Formula & Symmetry & System & Functional & Result & lab value \\
\hline
CuGeAsS & I2$_1$2$_1$2$_1$, orthorhombic & - & DFT-HSE06 & calculated band gap 0.85 eV & - \\
chalcopyrite cadmium germanium diarsenide & I-42d, tetragonal & - & DFT-HSE06 & calculated band gap 0.44 eV & band gap 0.57 eV \\
TiCoSi & Pnma, orthorhombic & - & DFT-PBEsol & formation energy -0.88 eV/atom & - \\
Sr2ZnO3 & Cmc21 & - & DFT-HSE06 & magnetic moment 0.00 μB/atom & - \\
Mo15N16 & Cm & - & DFT-r2SCAN & volume 10.2 Å³/atom & - \\
CdTi8Sn15O32 & Cm & - & r²SCANh & magnetic moment 0.00 μB/atom & - \\
Sm$_3$InS$_6$ & Cmc2$_1$, orthorhombic & - & DFT-r2SCAN & bulk modulus 66 GPa & - \\
Zr7O8N4 & P1 & interstitial Br & DFT-r2SCAN & volume that one added Br atom takes up 25.3 Å³; change of the cell's net moment with one Br atom added 1 μB & - \\